Compound  Space group  Case  Theory  Remark  Result  experiment
In2GaAs2Sb  I-4m2  -  HSE06  doubtful: it includes the strain energy of another functional's geometry  ΔHf -0.30 eV/atom  -
NiZrP2  P4/nmm  antimony incorporated on the phosphorus sublattice (8-fold site), 1 in 16  MACE-MPA-0 (machine-learned potential)  -  energy of substitution 1.32 eV  -
BaSrLa2Ti4O12  I4/mmm  -  MS1  doubtful: it includes the strain energy of another functional's geometry  ΔE_mix vs. P4/mmm BaLaTi2O6 and P4/mmm SrLaTi2O6 1.374 meV per atom  -
ScSe  P63/mmc  -  PBEsol  -  average DOS within approximately ±0.4 eV of the Fermi level 0.474 states/eV per atom  -
Sr2Au3Ga4Sb  C222  aluminum incorporated on the gallium sublattice (site 2 of 3), 1 in 12  r²SCAN  -  average DOS within approximately ±0.4 eV of the Fermi level 0.355 states/eV per atom  -
MgGa2Te4  R-3m  neutral magnesium antisite on the tellurium site (4-fold site), 28-atom cell, from the pure elements  LDA  doubtful: it includes the strain energy of another functional's geometry  defect formation energy 1.69 eV  -
LaAuGa2  R-3m  -  HSE06  -  average DOS within approximately ±0.4 eV of the Fermi level 0.378 states/eV per atom  -
1T-HfTe2  P-3m1  sheet, 3 layers  r²SCAN  -  calculated bandgap 0.00 eV  -
ScZrGa4(010) slab  Imm2  13.1 Å film  PBEsol  -  vacuum work function 4.36 eV  -
cubic SrTiO3  -  molybdenum incorporated on the titanium sublattice, 1 in 8  LDA  doubtful: the moment doesn't fit the electron count, so bands are partly filled on this k-mesh  calculated widest gap in the density of states around EF 1.352 eV; calculated energy gap between occupied and unoccupied states 0.000 eV  undoped SrTiO3 (Pm-3m): band gap 3.2 eV (298 K)
Mg2Hg2Te3Se  Pm  -  GLLB-SC  -  me* 0.12 m₀  -
LaNiCu2  R3m  -  HSE06  -  calculated bandgap 0.00 eV  -
Bi2STeI2  Pm  freestanding sheet, 3 layers  LDA  doubtful  ionization potential (IP) 6.34 eV  -
Li2BaSrBi2  P-3m1  -  PBEsol  -  K0 31 GPa  -
LaCuO3  R-3c  -  PBEsol+DMFT  -  largest persistent d-electron local moment in the paramagnet 0.106 μB; largest instantaneous d-shell moment m_inst 0.941 μB; mass enhancement factor 1.318  -
Ta8Nb5  P-1  -  r²SCAN  -  a 5.474 Å; lattice parameter b 5.479 Å; c-axis lattice parameter 8.106 Å; ρ_calc 13.54 g cm⁻³; nearest-neighbor distance averaged over all atoms 2.823 Å; minimum interatomic distance 2.796 Å  -
Zr3RuRh2(10-10) slab  P-3m1  4.0 Å film  rMS-RPBEl  -  average DOS within approximately ±0.2 eV of the Fermi level 0.841 states/eV per atom  -
C15 TiCo2  -  -  MACE-MPA-0 (machine-learned potential)  -  mean atomic volume 12.5 Å³ per atom  volume 12.55 Å³/atom (diffraction)
Sr3CuSn3  P-1  Ba substituting for Sr (14-fold site), 1 in 12  r²SCAN  -  average DOS within approximately ±0.4 eV of the Fermi level 0.326 states/eV per atom  -
SrMgZn2(11-20) slab  R-3m  6.9 Å film  LDA  -  average DOS within approximately ±0.2 eV of the Fermi level 0.798 states/eV per atom  -
Hf2ZrTi2S10  P-3m1  neutral interstitial fluorine, 45-atom cell, from the pure elements  LDA  doubtful: it includes the strain energy of another functional's geometry  defect formation energy -1.86 eV  -
MgRh6Si4  P-6m2  antimony incorporated on the silicon sublattice (9-fold site), 1 in 12  HSE06  -  average DOS within approximately ±0.4 eV of the Fermi level 0.259 states/eV per atom  -
Fe3Ni4Ga  I4/mmm  neutral Ni-on-Ga antisite, 32-atom cell, from the pure elements  PET-OMat-S (machine-learned potential)  -  defect formation energy 0.39 eV  -
KCuH2  I-42d  neutral missing copper atom, 32-atom cell, from the pure elements  PBEsol  -  defect formation energy 1.23 eV  -
Hf4AuC2S  P-6m2  nitrogen incorporated on the carbon sublattice, 1 in 8  AM05  -  average DOS within approximately ±0.4 eV of the Fermi level 0.423 states/eV per atom  -
FeNi9Zn2  P4/mmm  neutral iron antisite on the zinc site, 48-atom cell  BEEF-vdW  -  average DOS within approximately ±0.4 eV of the Fermi level 0.926 states/eV per atom; spin polarization near the Fermi level -43.56 %; total magnetic moment per cell 29.59 μB; maximum spin magnetic moment on a single atom 2.773 μB  -
La5Pd2Al  Fmmm  zinc incorporated on the aluminum sublattice, 1 in 4  r²SCAN  -  a 11.61 Å; lattice parameter b 11.61 Å; c-axis lattice parameter 13.70 Å; mean distance between the dopant and its 10 nearest neighbours 3.401 Å; relative change in volume per atom -0.515 %  -
Co3PdFe  Cmcm  -  PBEsol+DMFT  -  largest persistent d-electron local moment in the paramagnet 2.347 μB; largest instantaneous d-shell moment m_inst 2.668 μB  -
Ti3Ni  Pm-3n  -  rev-vdW-DF2  -  average DOS within approximately ±0.4 eV of the Fermi level 1.360 states/eV per atom  -
CoNi2Sb  P4/mmm  -  MACE-MPA-0 (machine-learned potential)  -  K0 165 GPa  -
Hf2GaAs3  P-4m2  Hg substituting for Ga, 1 in 8  HSE06  doubtful: it includes the strain energy of another functional's geometry  energy of substitution 1.20 eV  -
TaNbVN3  P3m1  carbon incorporated on the nitrogen sublattice (next to 3 Nb and 3 Ta), 8.33% C  HLE17  -  optical reflectivity at a wavelength of 589 nm 44.64 %; n at 589 nm 3.868; extinction coefficient κ (λ = 589 nm) 2.062; n at 193 nm 2.057; extinction coefficient κ (λ = 193 nm) 2.678  -